{"formula": "α-tungsten diphosphide", "xc": "r2SCAN meta-GGA", "volume [Å³ per atom]": 14.7, "measured": "volume = 14.60 Å³/atom (diffraction)"}
{"formula": "thulium cobaltite", "sg": "Pnma, No. 62", "xc": "DFT (PBE)", "volume [Å³ per atom]": 10.2, "measured": "volume = 10.13 Å³/atom (diffraction)"}
{"formula": "AuBiRa2", "sg": "Fm-3m, No. 225", "xc": "r2SCAN+rVV10", "volume [Å³ per atom]": 38.2}
{"formula": "La2MoO6", "sg": "Ccce, No. 68", "xc": "r2SCAN+rVV10", "volume [Å³ per atom]": 14.8, "measured": "La2MoO6 (I-42m): volume = 14.85 Å³/atom (diffraction)"}
{"formula": "CuOTl", "sg": "I4/mmm, No. 139", "case": "non-spin-polarized", "xc": "HSE06 hybrid DFT", "volume [Å³ per atom]": 19.6}
{"formula": "Ba2LaNbO6", "sg": "Fm-3m", "xc": "r2SCAN meta-GGA", "volume [Å³ per atom]": 16.4, "measured": "Ba2LaNbO6 (C2/m): volume = 16.10 Å³/atom (diffraction)"}
{"formula": "Ce3O12Y4", "sg": "R3, No. 146", "xc": "r2SCAN meta-GGA", "volume [Å³ per atom]": 14.4}
{"formula": "manganese monofluoride", "sg": "R-3m, No. 166", "xc": "HSE06 hybrid DFT", "volume [Å³ per atom]": 15.3}
{"formula": "TiZr5", "sg": "P-62m, No. 189", "xc": "r2SCAN meta-GGA", "volume [Å³ per atom]": 22.4}
{"formula": "AsMn2Pd", "sg": "P2_1/m, No. 11", "xc": "r2SCAN meta-GGA", "volume [Å³ per atom]": 15.9}
{"formula": "CCl4F4Ti", "sg": "P-1, No. 2", "xc": "r2SCAN+rVV10", "volume [Å³ per atom]": 18.6}
{"formula": "FeMn2O6", "sg": "P2, No. 3", "xc": "r2SCAN+U", "volume [Å³ per atom]": 10.0}
{"formula": "Hf2Ni", "sg": "Fddd, No. 70", "xc": "DFT (PBE)", "volume [Å³ per atom]": 18.0, "measured": "Hf2Ni (I4/mcm): volume = 17.95 Å³/atom (diffraction)"}
{"formula": "F6FeK3", "sg": "I4/m, No. 87", "xc": "r2SCAN+U", "volume [Å³ per atom]": 16.4}
{"formula": "Cl6CsInSn", "sg": "P2_1/c, No. 14", "xc": "HSEsol", "volume [Å³ per atom]": 30.2}
{"formula": "Rh3Ti5", "sg": "Im-3m, No. 229", "xc": "DFT (PBE)", "volume [Å³ per atom]": 15.2}
{"formula": "CrO4Rh2", "sg": "I4_1/amd, No. 141", "xc": "r2SCAN+U", "volume [Å³ per atom]": 11.0}
{"formula": "Li3Ni2O5", "sg": "C2, No. 5", "xc": "r2SCAN+U", "volume [Å³ per atom]": 8.1}
{"formula": "palladium trifluoride", "sg": "R-3, No. 148", "xc": "DFT (PBE)", "volume [Å³ per atom]": 14.0, "measured": "PdF3 (R-3c): volume = 12.78 Å³/atom (diffraction)"}
{"formula": "Ir2Li6Tm", "sg": "P-3m1, No. 164", "xc": "DFT (PBE)", "volume [Å³ per atom]": 16.8}
{"formula": "thallium iodide", "sg": "Cmcm, No. 63", "xc": "r2SCAN meta-GGA", "volume [Å³ per atom]": 40.2, "measured": "volume = 38.86 Å³/atom (diffraction)"}
{"formula": "K2ZnTiO4", "sg": "I-4", "xc": "r2SCANh", "volume [Å³ per atom]": 15.8}
{"formula": "BrClO2V2", "sg": "R3, No. 146", "xc": "DFT (PBE)", "volume [Å³ per atom]": 19.2}
{"formula": "lutetium borate", "sg": "P2_1, No. 4", "xc": "r2SCANh", "volume [Å³ per atom]": 10.1, "measured": "LuBO3 (R-3c): volume = 11.31 Å³/atom (diffraction)"}
{"formula": "C2I5La4", "sg": "C2/m, No. 12", "xc": "r2SCAN+rVV10", "volume [Å³ per atom]": 32.5}
{"formula": "BHf9Mo4", "sg": "P6_3/mmc, No. 194", "xc": "r2SCAN meta-GGA", "volume [Å³ per atom]": 19.1, "measured": "volume = 19.27 Å³/atom (diffraction)"}
{"formula": "InNaSe2", "sg": "R-3m, No. 166", "xc": "r2SCAN+rVV10", "volume [Å³ per atom]": 23.6, "measured": "volume = 23.79 Å³/atom (diffraction)"}
{"formula": "Al2SnTe4", "sg": "I4, No. 79", "xc": "r2SCAN+rVV10", "volume [Å³ per atom]": 32.0}
{"formula": "Bi3Cr3O11", "sg": "Pn-3, No. 201", "xc": "r2SCAN+U", "volume [Å³ per atom]": 11.3}
{"formula": "half-Heusler PtSnZr", "xc": "r2SCAN+rVV10", "volume [Å³ per atom]": 21.4}
{"formula": "zirconium dichloride", "sg": "P3m1, No. 156", "xc": "r2SCAN+D4", "volume [Å³ per atom]": 21.7, "measured": "ZrCl2 (R3m): volume = 21.33 Å³/atom (diffraction)"}
{"formula": "OV2Zn4", "sg": "R-3m, No. 166", "xc": "r2SCAN meta-GGA", "volume [Å³ per atom]": 12.7}